Computed values

When orthorhombic PdCoGe2 (#31) is calculated with rSCAN, the N(E) within ~0.2 eV of EF is 0.345 states/eV per atom.

When cubic SrZrO3 (#221) (ε_biax = +3% in the (111) plane) is calculated with GW (G0W0 from PBE), the computed minimum direct band gap is 4.758 eV.

We ran PET-OMat-S (machine-learned potential) on zinc blende CdS (#216) (+1% strain applied along the [001] axis) and found that its strain-induced change in total energy is 0.285 meV atom⁻¹ and its uniaxial tensile stress (negative in compression) is 0.331 GPa.

We ran PBE+D3(BJ) on monoclinic BiSbTe3 (#12) (remark: doubtful) and found that its N(E) within ~0.2 eV of EF is 0.059 states/eV per atom.

We ran PBE+D3(BJ) on orthorhombic AlB7N8 (#35) (-0.5% strain applied along the [100] axis) and found that its V/N is 9 Å^3/atom.

We ran MACE-MPA-0 (machine-learned potential) on tetragonal Sr2HfNbO6 (#123) (remark: without LO-TO splitting) and found that its highest optical phonon frequency at Γ is 689 cm^-1.

We ran PBEsol+D3(BJ) on orthorhombic Mg6SeTe5 (#65) and found that its V/N is 24 Å^3/atom.

When monoclinic CSi2N4 (#11) (+2% axial strain along [010] at fixed cross-section) is calculated with MACE-MPA-0 (machine-learned potential), the lowest zone-center optical phonon frequency (negative if imaginary) is -400.2 cm^-1.

When monoclinic HfZr2N3 (#12) is calculated with MACE-MPA-0 (machine-learned potential), the V/N is 12 Å^3/atom.

When trigonal BaGaGeH (#156) is calculated with PET-MAD-S 1.6+D3(BJ) (machine-learned potential), the V/N is 21 Å^3/atom.

We ran r2SCAN meta-GGA on omeiite (OsAs2) and found that its V/N is 17 Å^3/atom. Experimentally, it has a volume of 16.82 Å³/atom (diffraction).

We ran r2SCAN meta-GGA on beta′-AgMg and found that its N(E) within ~0.2 eV of EF is 0.268 states/eV per atom, its Fermi velocity averaged over the Fermi surface is 13.27 10⁵ m/s, its GH is 32.66 GPa, its Young's modulus E in the Hill approximation is 85.04 GPa, its c11 is 91.31 GPa and its c12 is 61.67 GPa. Measurements on it find a C11 of 85 GPa and a C12 of 59.3 GPa (beta', single crystal, 77 K).

We ran PET-OMAD-S (machine-learned potential) on orthorhombic Hf3SnO8 (#25) (-1% strain applied along the [100] axis) and found that its strain-induced change in total energy is 0.715 meV atom⁻¹ and its uniaxial tensile stress (negative in compression) is -2.097 GPa.

When rhombohedral BiSbSe2Te (#160) is calculated with DFT-LDA, the GH is 28.43 GPa, the Young's modulus E in the Hill approximation is 70.96 GPa, the c11 is 93.17 GPa, the c12 is 27.69 GPa and the c13 is 31.90 GPa.

We ran rev-vdW-DF2 on monoclinic Mo4SSeTe6 (#6) (-1.5% strain applied along the [010] axis) and found that its V/N is 24 Å^3/atom.

When NiAs-type MoN (#194) (ε_biax = +0.8% in the (11-20) plane) is calculated with SevenNet-l3i5 (machine-learned potential), the strain-induced change in total energy is 2.398 meV atom⁻¹ and the mean in-plane stress σ∥ (positive = tensile) is 4.717 GPa.

We ran EAM (force field) on Al (I4/mmm) and found that its energy relative to the face-centred cubic (fcc) structure is 47.25 meV atom⁻¹.

When Te (Pm-3m) (-1.5% biaxial strain in the (110) plane) is calculated with DFT (PBE), the V/N is 32 Å^3/atom. In the lab, unstrained Te (P3121) shows a volume of 33.99 Å³/atom (diffraction).

We ran EAM (force field) on Mo3Pd (Pm-3m) (on the lattice of Mo3Ni) and found that its aggregate compressional wave velocity VP is 4.348 km s⁻¹, its shear sound speed (polycrystalline) is 1.819 km s⁻¹ and its Debye temperature (elastic) is 244.0 K.

When monoclinic BaPCl (#9) (ε_biax = -1% in the (001) plane) is calculated with HSE06@PBE, the computed band gap Eg is 1.7 eV.

When tetragonal Li2CaGeO4 (#121) is calculated with DFT (PBE), the electron band mass is 0.47 m0.

When pyrite-type RuS2 is calculated with r2SCAN meta-GGA (remark: without LO-TO splitting), the highest optical phonon frequency at Γ is 430 cm^-1.

When hexagonal Ge5C (#189) (ε_biax = +1% in the (0001) plane) is calculated with DFT (PBE), the V/N is 20 Å^3/atom.

We ran DFT (PBEsol) on ZnAl2S4 (Fd-3m) and found that its ΔHf is -1.1 eV per atom.